Computed values

With GFN1-xTB (tight binding), we obtain for ordered Ga₀.₅Al₀.₅P (Pmc2₁) a V/N of 21.9 Å³ per atom.
With optB88-vdW, we obtain for YPd5Sb (P4/mmm) (remark: doubtful: it includes the strain energy of another functional's geometry) a ΔHf of -0.59 eV/atom.
Calculations on Tl2SCl6 (Immm) (on the lattice of K2SCl6) with hybrid DFT (HSE06) (remark: without LO-TO splitting) yield a highest Γ-point phonon frequency of 339 cm^-1.
With PET-OMat-S (machine-learned potential), we obtain for ordered Ba₁.₅Sr₀.₅N₂Cl (P1) (remark: without LO-TO splitting) a highest Γ-point phonon frequency of 1271 cm^-1.
Calculations on ordered Rb₁.₅K₀.₅S (P-4m2) with DFT (r2SCAN) yield a ρ_calc of 2.626 g/cm^3, an avg. NN distance rNN of 3.321 Å, a unit-cell edge length a of 5.438 Å, a lattice constant c of 7.689 Å and an average of the 8 shortest interatomic distances from the S site of 3.330 Å.
Calculations on ScSi (Pnma) with DFT (LDA) yield a ΔHf of -0.92 eV/atom.
Calculations on NbRhPb (F-43m) with DFT-PBEsol yield an average electron effective mass of 0.21 m_e.
Calculations on Hf₂PdAu₃ (P4mm) with DFT-PBEsol yield a V/N of 17.6 Å³ per atom.
Calculations on 2H-SiC (P6₃mc) (+1.2% uniaxial strain along [1-100]) with SCAN+rVV10 yield a strain energy Es of 2.314 meV per atom and an applied uniaxial stress (σ > 0 for tension) of 6.056 GPa.
Calculations on TiMoTe4 (P-6m2) with rMS-RPBEl (remark: doubtful: it includes the strain energy of another functional's geometry) yield a ΔHf of -0.44 eV/atom.
Calculations on Nb₃Al₅ (Cmmm) with DFT (r2SCAN) yield a ΔHf of -0.37 eV/atom.
With optPBE-vdW, we obtain for MnRh (Pm-3m) an electronic DOS in a window of about ±0.2 eV centered on the Fermi energy of 0.825 states/eV per atom, an average electron speed at the Fermi level of 3.864 10⁵ m/s, an electron spin polarization in an energy window around EF of 78.17 % and a highest spin magnetic moment among all atomic sites of 3.466 μ_B. Experiment gives MnRh (tetragonal CuAu (L1_0) type, P4/mmm) an ordered moment of 2.3 μB (for Mn, 77 K, neutron diffraction).
Calculations on In₂O₃ (P6₃/mmc) (at 6 GPa) with LC-ωPBE+SOC yield a calculated smallest direct gap of 8.423 eV. Experimentally, In2O3 (Ia-3) at ambient pressure has a band gap of 2.95 eV (ceramic, diffuse reflectance).
Calculations on Cs₂Al₂As₂S (C2/m) (at 4 GPa) with r2SCAN+SOC yield a calculated smallest direct gap of 2.107 eV.
Calculations on ordered Si₀.₅Ge₀.₅O₂ (I-4) with DFT (r2SCAN) yield an orientationally averaged electronic relative permittivity εr,∞ of 2.374, a n_avg (long-wavelength limit, mean over directions) of 1.541 and a ne − no of 0.009.
Calculations on Mg5S3Se2 (I-4m2) with hybrid DFT (HSE06) yield a calculated E_gap of 3.89 eV.
With PBE0-1/3, we obtain for GaAl₂P₂As (P3m1) (at 2 GPa) a calculated smallest direct gap of 3.943 eV.
With r2SCAN+rVV10, we obtain for NiInSn (I4/mmm) a V/N of 19.1 Å³ per atom.
With HISS, we obtain for V5RhSi2 (P-4m2) (on the lattice of V5RhGa2) an electronic DOS in a window of about ±0.2 eV centered on the Fermi energy of 0.517 states/eV per atom.
Calculations on SrPdF6 (R-3m) with DFT-PBEsol (remark: doubtful) yield an average electron effective mass of 1.44 m_e.
Calculations on Cu₃Si (Pmmm) with r2SCAN-L yield an electronic DOS in a window of about ±0.2 eV centered on the Fermi energy of 0.314 states/eV per atom and an average electron speed at the Fermi level of 8.259 10⁵ m/s.
With HSE06+D3(BJ), we obtain for NbMoS₄ (Amm2) a calculated E_gap of 0.00 eV.
With hybrid DFT (HSE06), we obtain for NbNi₃ (Pmmn) (+1.6% biaxial strain in the (010) plane, other dimensions held) a calculated E_gap of 0.00 eV.
With DFT-PBEsol, we obtain for Ti₃Cu₄ (I4/mmm) (+2% biaxial strain in the (001) plane, other dimensions held) a net spin moment of 0.04 Bohr magnetons per atom.